r2SCAN0 predicts that ZrIrSn (P-62c) has a V/N of 18.9 Å^3/atom. Experimentally, ZrIrSn (P-62m) has a volume of 18.88 Å³/atom (diffraction).
B3LYP gives cyclohexasulfur (S) (remark: it relaxed far from the starting structure) a calculated direct band gap of 4.37 eV.
r2SCAN0 gives Ta2AlC MAX phase (P63/mmc, no. 194) a second-order elastic constant C33 of 372 GPa, a second-order elastic constant C44 of 163 GPa and a second-order elastic constant C66 of 104 GPa.
LAK predicts that Ti2InC MAX phase has an a-axis length of 3.159 Å and a cell parameter along the c axis of 14.327 Å. As measured, it has a = 3.13, c = 14.06 Å (MAX phase).
r2SCAN predicts that YNi2B2C (I4/mmm) has a longitudinal acoustic velocity (vL) of 7.01 km/s, a shear-wave speed of 3.64 km/s and a Debye temperature TD of 545 K. As measured, YNi2B2C (I4/mmm) has a Debye temperature of 525 K (300 K, from elastic constants, RVS).
vdW-DF2 predicts that tetragonal KO2 (I4/mmm, no. 139) has a V/N of 17.4 Å^3/atom. Measurements on KO2 (I4/mmm) find a volume of 18.16 Å³/atom (diffraction).
BEEF-vdW predicts that Mo2N (I41/amd) has a second-order elastic constant C33 of 374 GPa, a second-order elastic constant C44 of 48.6 GPa and a second-order elastic constant C66 of 147 GPa.
AM05 gives orthorhombic Co2Si a spin moment per Co atom of 0.26 μ_B.